Benchmark for SrCoP2O7 (P21/c)

Volume: lab: 12.65 Å³/atom (diffraction) | calculated: r2SCAN+U 12.71 Å³/atom